SrAuAs (P-6m2) (+2.4% biaxial strain in the (0001) plane) was studied in PBEsol, where its volume equals 24.9 Å³/atom.
Hf2ReS3Se3 (Cm, no. 8) (ε_biax = +0.5% in the (001) plane) was studied in HSE06+D3(BJ), where its volume equals 20.5 Å³/atom.
Sr2Pd4As3 (I-4m2) (-1% biaxial strain in the (001) plane) was studied in PET-OMat-S (machine-learned potential), where its volume equals 21.1 Å³/atom.
Within r²SCAN, YCuSnS3 (P21/m, no. 11) is found to have a volume of 22.1 Å³/atom.
Within PET-MAD-S 1.6 (machine-learned potential), Hf2ZrCo (Cmc21) (-2.4% uniaxial strain along [100]) is found to have a volume of 19.2 Å³/atom.
Within HSE06, Li2SrSe2 (P-3m1) is found to have a volume of 23.1 Å³/atom.
Within HSE06+D3(BJ), VMoS3Se (P3m1, no. 156) is found to have a volume of 17.0 Å³/atom.
Within MEAM (force field), CrCo2 (Cmcm, no. 63) (ε_biax = -1% in the (001) plane) is found to have a volume of 11.1 Å³/atom.
Ti2W2Co2NiPt (Cmmm) (+0.5% biaxial strain in the (001) plane) was studied in r²SCAN, where its volume equals 13.5 Å³/atom.
Within SG4, CuAg6Sb2 (P-62m) is found to have a volume of 18.8 Å³/atom.
NiAs-type IrSn (P63/mmc) was studied in r²SCAN, where its volume equals 19.5 Å³/atom. When it is measured, the volume is 19.05 Å³/atom (diffraction).
CaB2Te4 (I4/m, no. 87) was studied in PBEsol, where its volume equals 26.6 Å³/atom.
Within PBEsol, PtLi7 (Fm-3m, no. 225) is found to have a volume of 15.2 Å³/atom.
Within MACE-MPA-0 (machine-learned potential), Cu3Mo13 (Amm2) is found to have a volume of 15.2 Å³/atom.
MgSc3Rh3Zn2 (Amm2, no. 38) was studied in PBEsol, where its volume equals 16.9 Å³/atom.
Pb2AlNbO6 (Fm-3m) was studied in r2SCANh, where its volume equals 12.0 Å³/atom.
ordered Ge0.5Sn0.5Pb2C2 (I-4, no. 82) was studied in PET-OMat-S (machine-learned potential), where its volume equals 20.8 Å³/atom.
Within r²SCAN, SrZnSSe (R3m, no. 160) is found to have a volume of 22.9 Å³/atom.
BaLi2O2 (I41/amd, no. 141) was studied in PBEsol, where its volume equals 15.6 Å³/atom.
Within SCAN, body-centered cubic Ag is found to have a volume of 17.3 Å³/atom. When Ag (Fm-3m) is measured, the volume is 17.06 Å³/atom (diffraction).
C10H12N2 (Cc, no. 9) was studied in rVV10, where its volume equals 8.6 Å³/atom. In the lab, it shows a volume of 8.86 Å³/atom (100 K, diffraction).
Within PBEsol, Nb2IrGa3 (R-3m, no. 166) is found to have a volume of 15.2 Å³/atom.
Within SevenNet-l3i5 (machine-learned potential), PtPd3Ga4 (R3) is found to have a volume of 15.3 Å³/atom.
TaNb3As2P2 (Cm) (+0.75% biaxial strain in the (001) plane) was studied in r²SCAN, where its volume equals 16.8 Å³/atom.
Within PET-OMat-S (machine-learned potential), Cu3AuSn6 (R-3m, no. 166) is found to have a volume of 22.2 Å³/atom.
HgMoO4 (I41/a, no. 88) was studied in rVV10, where its volume equals 13.5 Å³/atom. As measured, HgMoO4 (C2/c) has a volume of 13.58 Å³/atom (diffraction).
Ca2MgAuN (P4/mmm, no. 123) was studied in r²SCAN, where its volume equals 19.8 Å³/atom.
Within PBEsol, Mg7ZnO8 (R-3m) is found to have a volume of 9.4 Å³/atom.
Within r2SCAN+D3(BJ), AuCl3 (P21/c, no. 14) (at 2 GPa) is found to have a volume of 23.3 Å³/atom. Measurements on AuCl3 (P21/c) at ambient pressure find a volume of 26.81 Å³/atom (diffraction).
Within MS-PBEl, Hf3Pd4Si4 (Immm, no. 71) is found to have a volume of 15.8 Å³/atom.
La3Ni4Ga2 (C2/m, no. 12) (ε_biax = +1.6% in the (100) plane) was studied in r²SCAN, where its volume equals 19.7 Å³/atom. Measurements on unstrained La3Ni4Ga2 (C2/m) find a volume of 19.89 Å³/atom (diffraction).
Within PET-OMat-S (machine-learned potential), Ta2Nb2VN5 (P-6m2, no. 187) is found to have a volume of 10.6 Å³/atom.